Simulation summary

(101) CaHf2N3 surface (Pnma, No. 62) by DFT (r2SCAN) => surface energy 1.25 J/m2
La5Sb3 (P6_3/mcm, No. 193) by revTPSS => energy of formation -1.04 eV/atom; vs lab value: formation enthalpy = -1.106 eV/atom (300 K, direct-reaction isoperibol calorimetry)